{"compound": "orthorhombic Cs4Ge(P2Se6)2", "space_group": "Pca21", "method": "optB86b-vdW", "volume [Å³/atom]": 31.4, "experiment": "volume 32.01 Å³/atom (293 K, diffraction)"}
{"compound": "scheelite calcium tungstate", "method": "DFT (PBE)", "static dielectric constant": 11.4, "experiment": "static permittivity 10 (ceramic, microwave frequency)"}
{"compound": "WCl6", "space_group": "R-3", "method": "HSE06, corrected for spin-orbit coupling", "calculated band gap [eV]": 2.84}
{"compound": "mixed-valence perovskite CsAuI3", "method": "DFT-LDA", "lattice constant a [Å]": 7.999, "lattice constant c [Å]": 11.612, "experiment": "a = 8.284, c = 12.092 Å (297 K, diffraction)"}
{"compound": "Ni2MnGa", "space_group": "Fm-3m", "method": "HSE06 hybrid DFT", "volume [Å³/atom]": 12.6}
{"compound": "cubic perovskite thallium manganese chloride", "method": "RPBE", "bulk modulus [GPa]": 27}
{"compound": "tetragonal thorium oxyselenide", "space_group": "P4/nmm", "method": "HSE06 hybrid DFT", "formation energy [eV/atom]": -3.12}
{"compound": "tetragonal dimanganese antimonide", "method": "SCAN", "spin moment of Mn [μB]": 4.15, "experiment": "ordered moment 2.1 μB (Cu2Sb type, for Mn, Mn1 site, antiparallel to Mn2)"}
{"compound": "hexagonal Y-Pb compound Y5Pb3", "space_group": "P63/mcm", "method": "PBE0", "formation energy [eV/atom]": -0.75, "experiment": "formation enthalpy -518.4 kJ/mol (high-temperature direct synthesis calorimetry)"}
{"compound": "santarosaite (copper metaborate)", "method": "HSE06 hybrid DFT", "calculated least direct gap [eV]": 3.79, "experiment": "optical gap 3.8 eV (onset of charge-transfer absorption; weaker crystal-field absorption at 1.35-2.5 eV)"}
{"compound": "Li2ZnSnSe4", "space_group": "Pc", "method": "HSE06, corrected for spin-orbit coupling", "calculated band gap [eV]": 2.49, "experiment": "band gap 1.87 eV (monoclinic)"}
{"compound": "wolframite-type MgWO4", "space_group": "P2/c", "method": "PBE0", "remark": "the highest polar mode's", "TO phonon at Γ [cm⁻¹]": 897}
{"compound": "hexagonal phosphorus pentoxide", "space_group": "R3c", "method": "MS2", "remark": "it relaxed far from the starting structure", "lattice constant a [Å]": 11.171, "lattice constant c [Å]": 13.706, "experiment": "a = 10.229, c = 13.526 Å (diffraction)"}
{"compound": "YMnO3", "space_group": "P63cm", "system": "on the r2SCAN+U structure", "method": "B3LYP", "calculated band gap [eV]": 2.89, "experiment": "optical gap 1.28 eV (hexagonal, single crystal, 298 K, absorption edge)"}
{"compound": "orthorhombic cobalt monoboride", "space_group": "Pnma", "method": "r²SCAN+D4", "spin moment of Co [μB]": 0.00}
{"compound": "halite (sodium chloride)", "method": "revPBE", "lattice constant a [Å]": 5.825, "experiment": "a = 5.641 Å (299 K, X-ray diffraction)"}